Computed values

Within r2SCAN+rVV10, the (11-1) surface of NaInSi2O6 in C2/c is found to have a surface energy of 1.11 J/m2.

Within HSE06 hybrid DFT, BiBr₂O₂Y in P2₁/m is found to have a calculated least direct gap of 4.69 eV.

Within B3LYP-D3(BJ) saddle energies with OrbMol vibrations in transition-state theory and a hole-coating simulation, SiHMe2(OiPr), 250 °C is found to have a log10 of the exposure that coats the hole, in Pa·s of 10.4 and a log10 of the slower surface's coated share of -3.95.

SnO, doped with 10^19.55 cm⁻³ Na, grown at 550 °C with anion share 1 was studied in VASP (PBEsol) (remark: in holes, at the solubility limit), where its log10 of the doping limit per cm³ equals 19.46.

Within r2SCAN meta-GGA, La₂S₅Zr in Pnma is found to have an energy of formation of -2.30 eV/atom.

Within learned potential, on a structure that it relaxed and DFT didn't, AlB₂Mo₂(110) in P4/mbm is found to have an adsorption energy of N by a learned potential, on a structure that it relaxed and DFT didn't of -1.66 eV.

Within r2SCAN meta-GGA, CoP2 in P21/c is found to have a calculated band gap of 0.56 eV. Experimentally, it has a band gap of 0.34 eV (powder, temperature dependence of resistivity).

Within r2SCAN meta-GGA, HfNaO₄Sc in Pnma is found to have an energy of formation of -3.39 eV/atom.

Cu3Au-type Rh₃Ta at Ta richness 0.18 was studied in PBE surface energies in the Wulff construction, where its share of the leading facets equals 33.0 %.

F₅Ge₂Rb in Ima2 was studied in r2SCAN+rVV10, where its net moment equals 0.00 μB/atom.

SiH3OH on a Ge–Ge dimer of Ge(100) was studied in Serenity (CCSD(T)-in-PBE projector embedding), where its binding energy of the intact molecule equals 0.648 eV, its barrier to moving the hydrogen equals 0.342 eV, its binding energy of the split molecule equals 2.44 eV and its energy released on splitting equals 1.79 eV.

Within r2SCAN+U, scaled to measurement, Cs₃F₇Mg₂ in I4/mmm is found to have an energy of Mn²⁺'s emission from r2SCAN+U of 2.14 eV.

Within r2SCAN+rVV10, RhTi₂(103) in I4/mmm is found to have a surface energy of 2.50 J/m2.

AuGa₃Li₂ in P3m1 was studied in r2SCAN meta-GGA, where its density equals 6.98 g/cm³, its energy above competing phases equals 30 meV/atom, its cohesive energy equals 2.89 eV/atom and its states at Fermi level equals 0.23 per eV per atom.

MgO: MgO with 2 B and 1 H added, and 2 Mg removed, in charge state +1, structure 8bcfa3 was studied in our DFT code (PBEsol), where its energy from the start equals -1.97 eV.

Within r2SCAN+rVV10, Ag₃Ba₄F₁₁ in R3m is found to have a density of 5.30 g/cm³, an energy above competing phases of 65 meV/atom and a cohesive energy of 4.70 eV/atom.

FeOCl-type INZr was studied in r2SCAN+D4, where its density equals 5.22 g/cm³ and its energy above competing phases equals -131 meV/atom. Experiment gives it a density of 5.31 g/cm³ (FeOCl type, X-ray density, X-ray powder diffraction).

TiN on 2.2 nm HfO2 and 0.7 nm SiO2, cap plane with 1 Al and 2 Zr, oxygen plane with 1 vacant, contact plane with 4 Pt was studied in our DFT code (PBE), where its threshold voltage equals 0.00747 V, its log10 of the gate leakage equals -4.33 A/cm², its channel charge equals 10.2 10¹²/cm², its effective work function equals 4.22 eV and its work of separation equals 3.04 J/m².

Within r2SCAN meta-GGA, Al₆La₂Tb in C2/m (remark: 4f moments left out) is found to have a net moment of 0.00 μB/atom.

Within VASP (PBEsol with hybrid band edges), SnS:Tl (50% SnSe, [Tl] = 10^18.6 cm⁻³, growth temperature 700 °C, anion share 1) is found to have a log10 of the holes per cm³ of 19.82, an acceptor level of 0.00151 eV, a log10 of the compensating charge per cm³ of 15.15, a log10 of the solubility per cm³ of 20.70 and a supersaturation of -0.679 eV.

Cl₁₂WZn₃ in P3̄1m was studied in rev-vdW-DF2, where its density equals 3.59 g/cm³ and its energy above competing phases equals 19 meV/atom.

a 10 nm film of Ga₂₀In₁₆N₃₆ doped with strontium was studied in VASP (HSE06 on PBE+U geometries), where its level above the valence edge equals 0.7863 eV, its barrier to electron capture equals 0.156 eV, its log10 of the SRH lifetime equals -7.98 s and its internal quantum efficiency at 1000 A/cm² equals 38.7 %.

CoKO₂ in I4̄2d (transition: Néel) was studied in r2SCAN+U fit to orders, Monte Carlo, where its Néel temperature by the fit to orders equals 680 K.

The (211) surface of TiSb2 in I4/mcm was studied in DFT (PBE), where its surface energy equals 0.90 J/m2.

BaGe₂Mg₂(114) in I4/mmm was studied in r2SCAN meta-GGA, where its surface energy equals 0.76 J/m2.

Within r2SCAN meta-GGA, GdK₃O₃ in C2/m is found to have a largest atomic moment of 6.77 μB, a magnetisation of 0.00 T and a lead of parallel spins over the best other order of -1 meV per magnetic atom.

Within r2SCAN meta-GGA, BaH₃Na in R3̄c is found to have an energy of formation of -0.47 eV/atom.

AsFeP₃ in P2₁ was studied in HSE06 hybrid DFT, where its calculated band gap equals 1.17 eV.

Within r2SCAN meta-GGA, Ni2Ga2Si in P3m1 is found to have a volume of 13.1 Å³/atom.

Within our DFT code (PBEsol), Ge: germanium with 1 B, 1 C and 1 H added, and 2 Ge removed, structure 4c8682 is found to have an energy from the start of 0.22 eV.

Within r2SCAN meta-GGA, BrCaCl in P4/nmm is found to have a net moment of 0.00 μB/atom.

Within r2SCAN+rVV10, Cd₃Ti₂ in P3̄m1 is found to have a volume of 19.3 Å³/atom.